First-principles data

Crystal & Space group & Case & Method & Remark & Mean atomic volume [Å³ per atom] & experimental value \\
\hline
FeCo$_{2}$Ni$_{2}$Pt & Amm2 & ordered Amm2 structure with 71% unlike-atom pairs & PET-OMat-S (machine-learned potential) & - & 11.9 & - \\
BaAuBi & P6$_{3}$/mmc & - & PET-OMAD-S (machine-learned potential) & - & 31.8 & volume = 31.84 Å³/atom (diffraction) \\
Co$_{5}$CuAl$_{4}$ & P4/mmm & pressure: 2.5 GPa & DFT-PBEsol & - & 11.0 & - \\
Mn$_{4}$Co$_{8}$SnPb$_{3}$ & Pm-3m & uniaxial strain ε = +0.8% along [001] & DFT-PBEsol & - & 13.4 & - \\
Pb$_{4}$MgSe$_{2}$Te$_{3}$ & I4mm & - & PET-OMat-S (machine-learned potential) & - & 31.8 & - \\
Fe$_{5}$Ni$_{7}$ & C2/m & - & MEAM (force field) & - & 11.4 & - \\
VIn$_{4}$ & Im-3m & - & MACE-MPA-0 (machine-learned potential) & - & 25.0 & - \\
CdClI & P2$_{1}$/m & uniaxial strain ε = +3.6% along [001] & HSE06+D3 & - & 33.0 & - \\
FeNiAs & P-62m & - & TPSS & not the ground state; doubtful & 12.3 & - \\
beta-plumbic oxide & - & -0.5% isotropic strain within the (110) plane & DFT (LDA) & - & 13.7 & unstrained PbO2 (P42/mnm): volume = 13.88 Å³/atom (diffraction) \\
Zr5Bi & Cmmm & - & DFT-r2SCAN & - & 23.3 & - \\
F (elemental fluorine) & I4/m & pressure: 8 GPa & r²SCAN+D3(BJ) & - & 10.7 & - \\
PbH$_{4}$ & I-43m & - & MACE-MPA-0+D3(BJ) (machine-learned potential) & - & 20.0 & - \\
WRu$_{2}$Pt & Amm2 & - & DFT-PBEsol & - & 14.3 & - \\
LaCuO$_{3}$ & R-3c & -1% isotropic strain within the (0001) plane & DFT-PBEsol & - & 11.2 & unstrained LaCuO3 (R-3c): volume = 11.54 Å³/atom (diffraction) \\
In$_{6}$PBi$_{2}$Sb$_{3}$ & Cm & uniaxial strain ε = +3% along [001] & PET-MAD-S 1.6 (machine-learned potential) & - & 34.7 & - \\